Computed values

Task: estimate the PET-OMat-S (machine-learned potential) result for CaZrPt6B in P4mm.
Answer: stiffness matrix element C11 242.6 GPa, stiffness matrix element C12 145.4 GPa, stiffness matrix element C13 145.0 GPa, stiffness matrix element C33 233.1 GPa and stiffness matrix element C44 -3.52 GPa

Q: What does PET-MAD-S 1.6 (machine-learned potential) give for ordered Si0.5Ge0.5 in R-3m?
A: The average volume per atom is 21.4 A^3/atom.

Q: What does PBE give for Ti3Ta3Ru4Cu2 in P-3m1 (-1.2% biaxial strain in the (0001) plane)?
A: The calculated energy band gap is 0.00 eV.

Q: What does WC give for Ru7Ni in P4/mmm?
A: The calculated energy band gap is 0.00 eV.

Task: estimate the PBEsol result for ordered In0.5Ga0.5N in P3m1 (uniaxial strain ε = -1.2% along [0001]).
Answer: average lateral strain 0.323 %

Experiment gives MgTiO3 (R-3) a volume of 10.25 Å³/atom (diffraction).
Q: What does LDA give for geikielite (MgTiO3) in R-3?
A: The average volume per atom is 10.0 A^3/atom.

Experiment gives unstrained FeSi (cubic FeSi (B20), P213) a smallest direct gap of 0.07 eV (single crystal, 7 K, spectroscopic ellipsometry).
Task: estimate the HSEsol result for epsilon-FeSi in P213 (biaxially strained by -0.8% in the (001) plane).
Answer: calculated direct band gap 1.452 eV

Q: What does revPBE+D3 give for a two-dimensional crystal of Bi2Se3?
A: The EA is 4.85 eV.

Q: What does PET-OMat-S (machine-learned potential) give for Li2GdIn in Fm-3m?
A: The incompressibility is 41 GPa.

Task: estimate the rigid-ion Morse (force field) result for SnGeSi2O8 in Pm (+1% biaxial strain in the (001) plane).
Answer: energy difference ΔE with respect to the unstrained lattice 2.517 meV atom⁻¹ and mean biaxial stress (tension positive) 4.238 GPa

Task: estimate the PBE result for ordered Sn1.5Ge0.5SiN4 in Pm (biaxially strained by +0.8% in the (010) plane).
Answer: average volume per atom 14.2 A^3/atom

Task: estimate the HSE06@PBE result for In2BSbAs2 in Imm2 (biaxially strained by -2.25% in the (001) plane).
Answer: calculated energy band gap 0.74 eV